Crystal; Space group; System; observed; Theory; Remark; Volume [Å³/atom]
CrWMo2Pt8; I4/mmm, #139; -; -; PBEsol; -; 14.7
Au3Ga3S3Te2Se; P31m, #157; -; -; rVV10; -; 24.9
Ba4PbO5; I4, #79; -; -; r²SCAN; -; 20.6
Ta2VC2Si; I4mm, #107; -; -; HISS; -; 13.0
rutile ZnF2; P42/mnm, #136; -; volume = 11.55 Å³/atom (diffraction); PBEsol; doubtful; 11.7
Ba2Sr2O3; Cmm2, #35; -; -; LAK; -; 29.8
CuInSnTe4; I-4, #82; -; -; LDA; -; 31.4
Cu2Al2SeSTe2; C2; -1.5% uniaxial strain along [010]; -; optB88-vdW; -; 24.2
La3Y3Zn3AlIn2; Imm2; -; -; HSE06; -; 26.6
Zn5S2SeTe2; Cm; -2% biaxial strain in the (001) plane; -; Stillinger-Weber (force field); -; 23.4
In3AlAs2Sb2; P3m1, #156; -2% strain applied along the [0001] axis; -; PBEsol; -; 29.6
Ti2PdAl3; R-3m, #166; -; -; vdW-DF-cx; -; 15.6
HfTiAu2; P4mm; at 5 GPa; -; PBEsol; -; 17.1
Na2TlNbO4; I-42m, #121; (001) plane strained biaxially by -2%; -; MACE-MPA-0 (machine-learned potential); doubtful: it relaxed to a cell whose proportions differ from the given one's by over 8%; 18.2
K4HClBr2; P2/m, #10; (001) plane strained biaxially by +1.5%; -; r²SCAN; -; 32.5
In2TeSe; R3m; -; -; MACE-MPA-0+D3(BJ) (machine-learned potential); -; 32.6